Simulation summary

With r2SCAN meta-GGA, we obtain for WC-type NbN (space group P-6m2) an elastic constant C$_{33}$ of 809.9 GPa, an elastic constant C$_{44}$ of 226.8 GPa, a Poisson's ratio from the Hill-averaged bulk and shear moduli of 0.222, a polycrystalline longitudinal sound velocity of 8.813 km/s, a polycrystalline shear wave velocity of 5.269 km/s and a Debye temperature from elastic wave velocities of 783.9 K. Experimentally, NbN (hexagonal epsilon-NbN, P63/mmc) has a Poisson's ratio of 0.272 (ceramic, 300 K, ultrasonic interferometry), a longitudinal speed of sound of 8.77 km/s (ceramic, 300 K, ultrasonic interferometry), a transverse speed of sound of 4.91 km/s (ceramic, 300 K, ultrasonic interferometry) and a Debye temperature of 738 K (ceramic, 300 K, from elastic constants, ultrasonic interferometry).

With RPA@r2SCAN, we obtain for Y$_2$SiS (space group I4$_1$/amd, no. 141) a formation energy of -1.62 eV per atom.

With HISS, we obtain for a (0 1 0) slab of strontium zirconium selenide (space group Pnma, no. 62) (5.9 Å film) (remark: doubtful: it includes the strain energy of another functional's geometry) a surface energy σ of 0.74 J/m².

Calculations on BaHfAs$_2$ (space group R-3m, no. 166) with r2SCAN meta-GGA yield an a-axis length of 4.081 Å, a unit-cell edge length c of 22.14 Å, a crystallographic density D$_x$ of 7.264 g cm⁻³, an average nearest-neighbour interatomic distance of 2.889 Å and a minimum interatomic distance of 2.769 Å.

With HISS+SOC, we obtain for an atomically thin sheet of AsSe$_2$ (space group C2/m, no. 12) (3 layers) a conduction band minimum below the vacuum level of 3.93 eV.

Calculations on a (0 1 0) slab of Sr$_2$SbSnP (space group P2$_1$/m, no. 11) (13.2 Å film) with HISS yield a calculated band-gap energy of 0.77 eV.

Calculations on Ni$_{10}$SnSiSe$_4$ (space group Cmmm, no. 65) with SevenNet-l3i5 (machine-learned potential) (remark: doubtful: it includes the strain energy of another functional's geometry) yield a formation energy of -0.33 eV per atom.

Calculations on Al substituting for Zn (site 4 of 4) in MgZn$_2$O$_3$ (space group Pm, no. 6) (1 in 16) with HSE06 hybrid DFT (remark: doubtful: it includes the strain energy of another functional's geometry) yield a substitution energy E$_{sub}$ of -2.41 eV.

With MS-PBEl, we obtain for a (0 1 0) slab of IrCuB (space group Fdd2, no. 43) (9.9 Å film) (remark: doubtful: it includes the strain energy of another functional's geometry) a surface energy σ of 2.02 J/m².

With DFT (PBEsol), we obtain for neutral antisite Si on the Ni sublattice in LaNiSiN (space group P4/nmm, no. 129) (32-atom cell, from the pure elements) an E$_{form}$ of 0.39 eV.

Calculations on Bi substituting for Ti (site 3 of 3) in Hf$_2$ZrTi$_3$N$_6$ (space group Cm, no. 8) (16.7% Bi) with DFT (PBEsol) yield a D(E) averaged from about 0.4 eV below to about 0.4 eV above E$_F$ of 0.378 states/eV per atom.

With DFT (PBEsol), we obtain for a (11-20) slab of Y$_3$Se$_2$ (space group R-3m, no. 166) (5.8 Å film) a surface energy σ of 1.03 J/m².

With r2SCAN+rVV10, we obtain for a (1 1 0) slab of Co$_3$CuAl$_4$ (space group P2/m, no. 10) (11.5 Å film) a D(E) averaged from about 0.2 eV below to about 0.2 eV above E$_F$ of 0.545 states/eV per atom.

Calculations on the (001) surface of Ta2WC3 (space group I4/mmm) (19.8 Å film) with TM yield a workfunction of 3.90 eV.

With HSE06 hybrid DFT, we obtain for N substituting for C (site 2 of 2) in Lu$_4$B$_3$C$_4$ (space group P2/m, no. 10) (1 in 16) (remark: doubtful: the cells may differ in a second way, such as a distortion that only some of them made, so their differences needn't come from the stated change) a D(E) averaged from about 0.4 eV below to about 0.4 eV above E$_F$ of 0.147 states/eV per atom.

With HSE06 hybrid DFT, we obtain for Br substituting for Cl in KLiPdCl$_6$ (space group P312, no. 149) (1 in 36) a substitution energy E$_{sub}$ of 0.25 eV.

With r2SCAN+D4, we obtain for a neutral La vacancy (20-fold site) in La3Ag2Al7 (space group R-3m) (48-atom cell) a D(E) averaged from about 0.4 eV below to about 0.4 eV above E$_F$ of 0.408 states/eV per atom.

With r2SCAN meta-GGA, we obtain for CoPtIr$_2$Ge$_2$Si$_6$ (space group Pm, no. 6) a calculated band-gap energy of 0.00 eV.

Calculations on PdAgSn$_2$ (space group P-3m1, no. 164) with mBEEF yield a calculated band-gap energy of 0.00 eV.

With r2SCAN meta-GGA, we obtain for Ni2Cu (space group I41/amd) a volume per atom of 10.8 Å³ per atom.

Calculations on CrAsS$_4$ (space group C2/m, no. 12) with rVV10 yield a bulk modulus B of 35 GPa.

Calculations on V substituting for Pd in PdAl (space group P213) (12.5% V) with DFT (PBEsol) yield a D(E) averaged from about 0.4 eV below to about 0.4 eV above E$_F$ of 0.380 states/eV per atom, a spin polarization ratio near the Fermi energy of 14.85 %, a total magnetic moment per cell of 2.98 Bohr magnetons and a largest single-site spin moment (m$_{max}$) of 2.155 Bohr magnetons.

Calculations on Zr3Ti3GeSi2 (space group P31m) with r2SCAN meta-GGA yield an a-axis length of 7.068 Å and a unit-cell edge length c of 3.696 Å.

With r2SCAN meta-GGA, we obtain for CoGa$_2$ (space group P4/mmm, no. 123) a formation energy of -0.23 eV per atom.

With DFT (PBEsol), we obtain for a (11-20) slab of AuSb (space group R-3m, no. 166) (6.1 Å film) a workfunction of 4.68 eV.

With DFT (PBEsol), we obtain for Ti$_4$Fe (space group I4/m, no. 87) a frequency of the lowest Γ-point optical mode (negative values denote imaginary frequencies) of 94.20 1/cm.

With r2SCAN+rVV10, we obtain for a neutral Ga interstitial in ScGaO3 (space group R3) (40-atom cell, from the pure elements) an E$_{form}$ of 3.61 eV.

With HSE06 hybrid DFT, we obtain for a neutral W-site vacancy (site 1 of 2) in W$_2$Ru$_3$Co$_3$ (space group P-6m2, no. 187) (24-atom cell, from the pure elements) (remark: doubtful: it includes the strain energy of another functional's geometry) an E$_{form}$ of -2.92 eV.

Calculations on Cd substituting for Pd (next to 2 Mg, 4 Mn and 6 Pd) in MgMn$_2$Pd$_5$ (space group C2/m, no. 12) (1 in 20) with r2SCAN+rVV10 (remark: doubtful: it includes the strain energy of another functional's geometry) yield a substitution energy E$_{sub}$ of 0.54 eV.

With r2SCAN+SOC, we obtain for a (10-10) slab of Sc$_2$Ir$_3$Zn (space group P-3m1, no. 164) (11.5 Å film) a surface energy σ of 2.23 J/m².

Calculations on a (0 0 1) slab of Co$_5$Pt$_6$Ni (space group Immm, no. 71) (11.3 Å film) with DFT (PBEsol) yield a net magnetization of 1.04 Bohr magnetons per atom.

With SevenNet-l3i5 (machine-learned potential), we obtain for the (100) surface of Y2Au2Bi (space group P4/mbm) (11.8 Å film) a surface energy σ of 0.75 J/m².